First-principles data

We ran G0W0 with spin-orbit coupling on SbSiTe3 (#148) and found that its theoretical band gap is 0.79 eV. Measurements on SbSiTe3 (R-3) find a band gap of 0.6 eV (powder, optical absorption edge).
We ran DFT-HSE06 on the calcium chloride CaCl2 (#12) and found that its theoretical band gap is 6.78 eV. Measurements on CaCl2 (Pnnm) find a band gap of 10.5 eV (single crystal, XPS and quantum yield).
When the terbium manganese nitride TbMnN2 (#123) is calculated with DFT-r2SCAN (remark: 4f levels left out), the theoretical band gap is 0.00 eV.
When the sodium nickel sulfide Na2Ni3S4 (#70) is calculated with DFT-HSE06, the theoretical band gap is 1.85 eV.
We ran DFT-r2SCAN on Ra2BaI3F3 (P4/nmm) and found that its theoretical band gap is 4.67 eV.
When AsSeI (#14) is calculated with DD-r2SCANH with spin-orbit coupling, the theoretical band gap is 2.12 eV.
When Cs2Rb2MoO5 (C2) is calculated with an optimally tuned hybrid with spin-orbit coupling, the theoretical band gap is 5.14 eV.
We ran DD-r2SCANH with spin-orbit coupling on Sr2H2IBr (P4mm) and found that its theoretical band gap is 5.47 eV.
When MgGe2Se2 (#164) is calculated with DFT-HSE06, the theoretical band gap is 0.60 eV.
When the yttrium scandium sulfide YScS3 (#63) is calculated with DFT-HSE06, the theoretical band gap is 1.26 eV.
We ran r2SCAN+rVV10 on the barium magnesium silicide BaMgSi (#62) and found that its theoretical band gap is 0.25 eV.
When CsIn(SeO3)2 (#166) is calculated with DFT-HSE06, the theoretical band gap is 5.18 eV.